Calculated properties

Q: What does mBEEF give for CrZrTaC3 in Imm2?
A: The density of states within about 0.2 eV of the Fermi level is 0.230 states/eV per atom, the spin polarisation near the Fermi level is 33.83 % and the largest spin moment on one atom is 2.662 μB.

Q: What does LDA give for SrCd2Cl6 in #12?
A: The computed band gap is 3.31 eV.

Task: estimate the TM result for AuSi2 in #61 (remark: doubtful: it includes the strain energy of another functional's geometry).
Answer: formation energy 0.09 eV per atom

Task: estimate the PBEsol result for ScAl3BN5 in #160 (remark: doubtful).
Answer: electron effective mass 0.90 electron masses

Task: estimate the rSCAN result for W4Se5Te3 in #156 ((0001) biaxial strain, ε_∥ = +2%, ε_⊥ = 0).
Answer: computed band gap 0.00 eV

Q: What does MEAM (force field) give for MnCo7 in Fm-3m (+0.5% biaxial strain in the (110) plane)?
A: The energy relative to the unstrained cell is 0.568 meV/atom and the mean in-plane stress, positive in tension is 1.632 GPa.

Q: What does r2SCAN give for Ti2CoAu in #123?
A: The volume is 15.2 Å³ per atom.

Task: estimate the PBEsol result for Ba2ZnAg3Sn4 in #115 (lattice parameters set to Ba2MgAg3Sn4 values).
Answer: density of states within about 0.2 eV of the Fermi level 0.437 states/eV per atom

Q: What does v2-sregTM give for Ca2MnBiO6 in #12?
A: The computed band gap is 0.00 eV.

Q: What does HSE06 give for Ta7Ni in Im-3m?
A: The density of states within about 0.2 eV of the Fermi level is 0.889 states/eV per atom.

Task: estimate the r2SCAN result for YSn2 in #191.
Answer: formation energy -0.37 eV per atom
Measurements on YSn2 (Cmcm) find a formation enthalpy of -195 kJ/mol (give or take 0.043, at room temperature, by calorimetry).

Q: What does vdW-DF-cx give for MnPd9Au2 in #123?
A: The density of states within about 0.4 eV of the Fermi level is 1.093 states/eV per atom, the spin polarisation near the Fermi level is 4.99 % and the largest spin moment on one atom is 3.999 μB.

Task: estimate the r2SCAN result for Ga2SbPAs2 in #44.
Answer: volume 25.4 Å³ per atom

Q: What does HSE06 give for Pb6S5Se in #12 (+1.6% [100] uniaxial strain)?
A: The lattice constant a is 7.464 Å, the lattice constant b is 12.70 Å, the lattice constant c is 7.308 Å, the density is 7.545 g/cm³, the mean distance to the nearest neighbour is 2.981 Å and the shortest distance from Se to its first shell of neighbours is 3.049 Å.

Task: estimate the PBEsol result for ScZr3Cu4 in I4/mmm (I4/mmm order with 50% unlike pairs).
Answer: volume 16.7 Å³ per atom

Q: What does HSE06 give for Cu2TeSe6 in #162?
A: The elastic constant C44 is 16.48 GPa, the Poisson's ratio (Hill average) is 0.395, the longitudinal speed of sound in a polycrystal is 3.884 km/s, the transverse speed of sound in a polycrystal is 1.619 km/s and the elastic Debye temperature is 199.6 K.